Computed values

Q: What does PBE give for HfPtSi2 (Pmn21) (+3% biaxial strain in the (100) plane)?
A: The longest distance from Si to its first shell of neighbours is 3.227 Å and the strain normal to the (100) plane is -2.855 %.

Task: estimate the LDA result for AgZn (P4/mmm).
Answer: density 9.882 g/cm³, mean distance to the nearest neighbour 2.665 Å, lattice constant a 3.112 Å, lattice constant c 3.006 Å and mean distance from the Zn site to its 12 nearest neighbours 2.796 Å

Q: What does MACE-MPA-0 (machine-learned potential) give for ScGaO3 (R32)?
A: The shear modulus (Hill average) is 76.41 GPa, the Young's modulus (Hill average) is 200.4 GPa, the elastic constant C11 is 304.9 GPa, the elastic constant C12 is 140.8 GPa, the elastic constant C13 is 112.0 GPa and the elastic constant C33 is 264.7 GPa.

Q: What does PBEsol give for NiMn (Amm2) (at 5 GPa)?
A: The density of states within about 0.4 eV of the Fermi level is 1.277 states/eV per atom and the largest spin moment on one atom is 1.738 μB.

Task: estimate the MACE-MPA-0 (machine-learned potential) result for L10 TiGa (-2.4% uniaxial strain along [001]) (remark: without LO-TO splitting).
Answer: highest zone-center phonon 253 cm-1

Q: What does rSCAN give for AlBAs2 (Pmm2)?
A: The electron effective mass is 0.40 m_e.

Q: What does r2SCAN give for SnZnS2 (P-6m2)?
A: The theoretical band gap is 1.37 eV.

Task: estimate the HSE06@PBE result for a sheet of Bi2Se3.
Answer: ionization potential 6.30 eV

Measurements on Ga0.5Al1.5O3 (alloy, R-3c) find a band gap of 7.88 eV (film, XPS energy-loss onset).
Q: What does LDA give for ordered Ga0.5Al1.5O3 (R3) (-1.5% biaxial strain in the (0001) plane)?
A: The theoretical smallest direct gap is 5.442 eV.

Task: estimate the PET-MAD-S 1.6 (machine-learned potential) result for stannite copper zinc germanium selenide (I-42m).
Answer: formation energy -0.44 eV/atom

Q: What does optB88-vdW give for TaV2ReS8 (P2/m)?
A: The volume is 18.5 Å³/atom.

Q: What does r2SCAN give for SrAg2 (Imma) (+1% biaxial strain in the (001) plane)?
A: The density of states within about 0.2 eV of the Fermi level is 0.358 states/eV per atom.

Q: What does SCAN give for BiPd (P2_1/c)?
A: The density of states within about 0.4 eV of the Fermi level is 0.449 states/eV per atom.

Q: What does MACE-MPA-0 (machine-learned potential) give for Ba2ScNbO6 (Amm2)?
A: The formation energy is -3.17 eV/atom.

Task: estimate the r2SCAN result for TaVCN (R3m) (on the lattice of TaNbCN).
Answer: density of states within about 0.2 eV of the Fermi level 0.482 states/eV per atom and mean Fermi velocity 4.172 10⁵ m/s

Task: estimate the r2SCAN result for wurtzite zinc oxide (+3.6% shear strain between [0001] and [11-20]) (remark: doubtful: it includes the strain energy of another functional's geometry).
Answer: energy relative to the unstrained cell 1.968 meV/atom

Q: What does PET-OMat-S (machine-learned potential) give for Ruddlesden–Popper Sr4Ti3O10?
A: The volume is 13.0 Å³/atom.

Q: What does Stillinger-Weber (force field) give for a sheet of ordered W0.5Mo0.5S2 (+1% uniaxial strain along a shortest lattice vector)?
A: The energy relative to the unstrained cell is 0.957 meV/atom and the uniaxial stress, positive in tension is 1.080 N/m.

Q: What does MACE-MPA-0 (machine-learned potential) give for WC3O8 (C2)?
A: The volume is 9.7 Å³/atom.

Q: What does PBE give for KAuSeO6 (P312) (at 4 GPa)?
A: The static dielectric constant is 8.1.

Task: estimate the r2SCAN result for K2OsI5Br (I4mm).
Answer: density of states within about 0.2 eV of the Fermi level 0.257 states/eV per atom, spin polarisation near the Fermi level -99.75 % and largest spin moment on one atom 1.563 μB

Q: What does rSCAN give for HfZrCN (P3m1)?
A: The density of states within about 0.2 eV of the Fermi level is 0.364 states/eV per atom and the mean Fermi velocity is 4.474 10⁵ m/s.

Q: What does LDA give for WMoTe4 (Cm)?
A: The volume is 24.5 Å³/atom.

Task: estimate the r2SCAN result for willemite-II silicon nitride (remark: doubtful: it includes the strain energy of another functional's geometry).
Answer: energy relative to the P63/m structure 97.61 meV/atom

Q: What does MACE-MPA-0 (machine-learned potential) give for Mo2Ru3Ag3 (Amm2)?
A: The lowest optical phonon at the zone centre (negative if imaginary) is 31.23 cm⁻¹.

Q: What does LAK give for MgSb2 (P2_1/m) (remark: doubtful: it includes the strain energy of another functional's geometry)?
A: The formation energy is 0.08 eV/atom.

Task: estimate the r2SCAN result for a sheet of HfSnSe2Te2 (+1.5% biaxial strain in its plane).
Answer: density of states within about 0.2 eV of the Fermi level 0.249 states/eV per atom

Q: What does PBEsol give for KSrCO3F (P-6m2) (+1.5% uniaxial strain along [0001]) (remark: without LO-TO splitting)?
A: The highest zone-center phonon is 1430 cm-1.

Task: estimate the HSE06@PBE result for Sn3S2Se4 (P3m1) (+1.5% uniaxial strain along [1-100], other dimensions held).
Answer: theoretical band gap 1.25 eV

Task: estimate the r2SCAN result for Nb2CN (Imm2).
Answer: volume 11.0 Å³/atom

Measurements on WO2 (P21/c) find a volume of 11.09 Å³/atom (diffraction).
Task: estimate the rev-vdW-DF2 result for tungsten dioxide (WO2) (P6_3/mmc).
Answer: volume 11.6 Å³/atom

Task: estimate the r2SCAN result for Li2CdSiSe4 (I-4).
Answer: bulk modulus 36 GPa